r2SCAN meta-GGA gives Ir1 Mn1 Si1 (Pnma) a maximum local magnetic moment of 3.86 μB, a μ0M of 0.00 T, an absolute value of the spin polarization at EF of 0.0 % and an energetic preference for ferromagnetism over the lowest-lying alternative ordering of -24 meV per magnetic atom. Experimentally, it has an ordered moment of 3.8 μB (for Mn, non-collinear cycloidal magnetic structure, neutron scattering).

PBEsol+DMFT at 600 K predicts that Ca2VO4 (Cmce) (double counting: following, kelvin: 600) has a magnetic-ion character at the poorer band edge in DMFT, set to 0 if gapless or if a wide band determines the gap of 0.0 %.

r2SCAN meta-GGA gives Ca1 Hf1 O6 Sc2 (R3) an average volume per atom of 12.4 Å³ per atom.

r2SCAN meta-GGA gives B1 Mo1 Os1 (Pnma) an average volume per atom of 11.9 Å³ per atom.

r2SCAN meta-GGA gives Cs1 I1 O3 (R3m) a high-frequency dielectric constant ε∞ (r2SCAN) of 3.36.

r2SCAN meta-GGA predicts that S1 V1 (Cmcm) has a maximum local magnetic moment of 2.23 μB, a μ0M of 0.00 T and an energetic preference for ferromagnetism over the lowest-lying alternative ordering of -344.1 meV per magnetic atom.

r2SCAN meta-GGA gives CoRuP (P4/nmm) a maximum local magnetic moment of 1.03 μB, a μ0M of 0.61 T, an absolute value of the spin polarization at EF of 42 % and an energetic preference for ferromagnetism over the lowest-lying alternative ordering of 18 meV per magnetic atom.

DFT (PBE) gives LiSc2Sn2 (P4/mbm) a formation enthalpy of -0.51 eV per atom.

r2SCAN+U predicts that Fe1 Nb1 O4 (P-421m) has a bulk modulus B0 of 213 GPa.

HSE06 hybrid DFT gives Mn1 P1 Rb1 (P4/nmm) a maximum local magnetic moment of 4.24 μB, a μ0M of 0.00 T and an energetic preference for ferromagnetism over the lowest-lying alternative ordering of -282 meV per magnetic atom. When it is measured, the ordered moment is 3.87 μB (powder, for Mn, 12.5 K, neutron diffraction).

DFT (PBE) gives Sb (Im-3m) an average volume per atom of 27.2 Å³ per atom. Experiment gives Sb (R-3m) a volume of 30.14 Å³/atom (diffraction).

r2SCAN meta-GGA gives La2ScGa3 (P63/mmc) an average volume per atom of 23.5 Å³ per atom.

HSE06 hybrid DFT gives NbSe2ICl (P-1) a computed band gap of 1.79 eV.

r2SCAN+rVV10 gives Cl2 F2 V1 (P2/c) an average volume per atom of 18.9 Å³ per atom.

r2SCAN+U predicts that Cs2 Fe1 O3 (C2/c) has a ρ of 5.27 g cm⁻³.

r2SCAN meta-GGA predicts that Co1 Fe2 Pd1 (R-3m) has a ρ of 9.05 g cm⁻³, an energy above the convex hull of competing phases of 223 meV per atom, a cohesive energy of 4.50 eV per atom and a DOS at EF of 0.95 per eV per atom.

PBE+U linear response predicts that Sr2FeOsO6 (I4/m) (transition: Néel) has a linear-response Curie–Weiss temperature ΘCW of -395 K.

PBEsol, harmonic predicts that Cd1 Sn1 Te4 Tl2 (I-42m) (element: Tl) has a minimum PBEsol ω_opt at Γ (< 0 if imaginary) of 24 cm⁻¹, an ω_max(Γ) (PBEsol, no NAC) of 183 cm⁻¹, a PBEsol-calculated frequency of the lowest-lying cell-doubling phonon (negative for an unstable mode) of 18 cm⁻¹, a PBEsol minimum phonon frequency ω_min (negative if imaginary, otherwise set to 0) of 0 cm⁻¹, a maximum lattice vibrational frequency at the PBEsol level of 183 cm⁻¹ and a centroid of the PBEsol phonon density of states of 78 cm⁻¹.

r2SCAN+rVV10 gives B1 Cl1 Dy4 O7 (P21/c) a formation enthalpy of -3.69 eV per atom.

HSE06 hybrid DFT gives F3 In1 Mg1 (R-3) a computed lowest direct bandgap of 3.43 eV.

HSE06 hybrid DFT gives Al1 Li2 Rh1 S4 (P2/c) a computed lowest direct bandgap of 2.85 eV.

HSE06 hybrid DFT predicts that Ag1 As1 Ba1 (P63/mmc) has a computed lowest direct bandgap of 0.61 eV.

DFT (PBE) predicts that CuMnSeBr (P4/nmm) has a ρ of 4.34 g cm⁻³ and a cohesive energy of 3.24 eV per atom.

r2SCAN meta-GGA gives Ca1 F6 Np1 (P21/m) a maximum local magnetic moment of 2.60 μB, a μ0M of 0.00 T and an energetic preference for ferromagnetism over the lowest-lying alternative ordering of -1 meV per magnetic atom.

DFT (PBE) predicts that P1 Ta1 Ti1 (Pnma) has a magnetization M of 0.00 μ_B/atom.

r2SCAN+rVV10 predicts that F3 Rb1 V1 (P63/mmc) has a ρ of 4.32 g cm⁻³, an energy above the convex hull of competing phases of 33 meV per atom and a cohesive energy of 4.79 eV per atom.

r2SCAN meta-GGA gives Ge2 Li4 Pd1 Zn1 (P-4m2) a rigidity modulus of 41 GPa and a modulus of elasticity of 102 GPa.

HSE06 with spin-orbit coupling gives Sc2CI2 (R-3m) a computed band gap of 0.40 eV.

HSE06 hybrid DFT gives B1 Na1 O2 (I-42d) a computed lowest direct bandgap of 8.43 eV.

DFT (PBE) gives Cl1 K3 O1 (R-3c) an average volume per atom of 28.1 Å³ per atom.

G₀W₀@r2SCAN (without spin-orbit coupling, for such light atoms) predicts that Be3 F9 K1 Mg1 (R3) has a computed G0W0+SOC direct band gap of 12.86 eV and a computed energy of the minimum direct gap above Eg in G₀W₀ with SO coupling of 0.05 eV.

r2SCAN+U gives Cr1 Li2 Mn3 O8 (C2/m) a maximum local magnetic moment of 3.35 μB, a μ0M of 0.59 T and an energetic preference for ferromagnetism over the lowest-lying alternative ordering of -7 meV per magnetic atom.